Calculated properties

InAuSb₂ (P3m1, trigonal) was studied in MACE-MPA-0 (machine-learned potential), where its elastic modulus C44 equals 5.64 GPa.
Within SevenNet-0 (machine-learned potential), LaBiGa2O6 (P4/mmm) is found to have an elastic modulus C44 of 85.45 GPa, a Hill-averaged Poisson ratio of 0.299, a speed of sound (longitudinal, polycrystalline) of 5.900 km/s, a shear sound speed (polycrystalline) of 3.161 km/s and a θ_D from the mean sound velocity of 459.6 K.
Si (Pm-3m) was studied in DFT (LDA), where its elastic modulus C44 equals 14.95 GPa and its Hill-averaged Poisson ratio equals 0.373. Experimentally, Si (Fd-3m) has a Poisson's ratio of 0.223 (isotropic aggregate from single-crystal elastic data).
InCuAl₂O₄ (P6̄m2, hexagonal) was studied in MACE-MPA-0 (machine-learned potential), where its elastic modulus C44 equals 43.76 GPa, its Hill-averaged Poisson ratio equals 0.275, its speed of sound (longitudinal, polycrystalline) equals 6.749 km/s, its shear sound speed (polycrystalline) equals 3.759 km/s and its θ_D from the mean sound velocity equals 553.1 K.
Within Stillinger-Weber (force field), Hg3Zn2S3Se2 (R3m) is found to have an elastic modulus C44 of 24.77 GPa, a Hill-averaged Poisson ratio of 0.327, a speed of sound (longitudinal, polycrystalline) of 3.984 km/s, a shear sound speed (polycrystalline) of 2.019 km/s and a θ_D from the mean sound velocity of 232.9 K.
MnCoTi₂O₆ (R3, rhombohedral) was studied in PET-OMat-S (machine-learned potential) (remark: not the ground state), where its elastic modulus C44 equals 54.87 GPa, its Hill-averaged Poisson ratio equals 0.321, its speed of sound (longitudinal, polycrystalline) equals 7.291 km/s, its shear sound speed (polycrystalline) equals 3.747 km/s and its θ_D from the mean sound velocity equals 563.6 K.
Within MACE-MPA-0 (machine-learned potential), In₂ScAlO₆ (P4/mmm, tetragonal) is found to have an elastic modulus C44 of 32.93 GPa, a Hill-averaged Poisson ratio of 0.329, a speed of sound (longitudinal, polycrystalline) of 6.089 km/s, a shear sound speed (polycrystalline) of 3.073 km/s and a θ_D from the mean sound velocity of 448.9 K.
Within DFT (LDA), ReAu2Cl6 (R-3) (remark: not the ground state; doubtful) is found to have an elastic modulus C44 of 8.88 GPa and a Hill-averaged Poisson ratio of 0.430.
Within PET-OMat-S (machine-learned potential), BeZnSeTe (P3m1, trigonal) is found to have an elastic modulus C44 of 25.74 GPa.
Within MACE-MPA-0 (machine-learned potential), La₃CoAl₂O₉ (P4/mmm, tetragonal) is found to have an elastic modulus C44 of 111.5 GPa, a Hill-averaged Poisson ratio of 0.259, a speed of sound (longitudinal, polycrystalline) of 6.798 km/s, a shear sound speed (polycrystalline) of 3.879 km/s and a θ_D from the mean sound velocity of 572.6 K.
HfW₂Mo₃C₆ (P3m1, trigonal) was studied in MACE-MPA-0 (machine-learned potential), where its elastic modulus C44 equals 104.6 GPa, its Hill-averaged Poisson ratio equals 0.323, its speed of sound (longitudinal, polycrystalline) equals 6.925 km/s, its shear sound speed (polycrystalline) equals 3.542 km/s and its θ_D from the mean sound velocity equals 536.4 K.
Zn4GeSi3N8 (P-4) was studied in PET-OMAD-S (machine-learned potential), where its elastic modulus C44 equals 152.6 GPa, its Hill-averaged Poisson ratio equals 0.265, its speed of sound (longitudinal, polycrystalline) equals 8.052 km/s, its shear sound speed (polycrystalline) equals 4.551 km/s and its θ_D from the mean sound velocity equals 688.3 K.
Within DFT (LDA), L12 YAl₃ is found to have an elastic modulus C44 of 69.98 GPa, a Hill-averaged Poisson ratio of 0.176, a speed of sound (longitudinal, polycrystalline) of 6.750 km/s, a shear sound speed (polycrystalline) of 4.231 km/s and a θ_D from the mean sound velocity of 527.3 K.
Ga₃PAs₂ (P3m1, trigonal) was studied in GFN1-xTB (tight binding), where its elastic modulus C44 equals 28.12 GPa, its Hill-averaged Poisson ratio equals 0.284, its Vickers hardness H_V from an empirical formula equals 4.609 GPa, its speed of sound (longitudinal, polycrystalline) equals 4.694 km/s, its shear sound speed (polycrystalline) equals 2.577 km/s and its θ_D from the mean sound velocity equals 298.7 K.
Within MACE-MPA-0 (machine-learned potential), LiNbO3-type MgSiO₃ is found to have an elastic modulus C44 of 120.3 GPa, a Hill-averaged Poisson ratio of 0.243, a speed of sound (longitudinal, polycrystalline) of 10.12 km/s, a shear sound speed (polycrystalline) of 5.893 km/s and a θ_D from the mean sound velocity of 948.1 K. In the lab, MgSiO3 (bridgmanite, Pnma) shows a longitudinal speed of sound of 10.94 km/s. In the lab, MgSiO3 (enstatite, Pbca) shows a Debye temperature of 734 K (298 K, from elastic constants). In the lab, MgSiO3 (orthorhombic) shows a Poisson's ratio of 0.216 (single crystal, 298 K, Hill average from single-crystal elastic constants, Brillouin scattering). In the lab, MgSiO3 (perovskite, Pnma) shows a transverse speed of sound of 6.57 km/s (298 K, Brillouin scattering).
W (Im3̄m, cubic) was studied in DFT-PBE, where its elastic modulus C44 equals 146.6 GPa, its Hill-averaged Poisson ratio equals 0.286, its speed of sound (longitudinal, polycrystalline) equals 5.176 km/s, its shear sound speed (polycrystalline) equals 2.834 km/s and its θ_D from the mean sound velocity equals 373.2 K. Measurements on it find a C44 of 160.6 GPa (single crystal), a Poisson's ratio of 0.28 (polycrystal, 295 K), a longitudinal speed of sound of 5320 m/s (293 K), a transverse speed of sound of 2.89 km/s (ultrasonic) and a Debye temperature of 315 K (calorimetric, fit at T near theta/2).